Ag2AlY3 (P4/mmm, No. 123) by SevenNet-l3i5 (machine-learned potential) => volume 24.1 Å³ per atom
AlFe8Ga2Zn (P-1, No. 2) by r2SCAN meta-GGA => volume 12.2 Å³ per atom
Cu2GaSbSe4 (I-42m, No. 121) by PET-OMat-S (machine-learned potential) => volume 24.9 Å³ per atom
Mg2GeO4 (Fd-3m), +2.4% uniaxial strain along [001] by PET-OMAD-S (machine-learned potential) => volume 10.2 Å³ per atom; vs lab value: unstrained Mg2GeO4 (Fd-3m): volume = 10.01 Å³/atom (diffraction)
CsLaO2 (R-3m) by DFT-LDA => volume 19.9 Å³ per atom
BiGa5P4 (R3m, No. 160) by r2SCAN+SOC => volume 22.3 Å³ per atom
AsGa5NP3 (R3m, No. 160) by DFT-LDA => volume 18.5 Å³ per atom
BrCsF2 (P6_3/mmc, No. 194) by PBE0-1/3+SOC => volume 32.0 Å³ per atom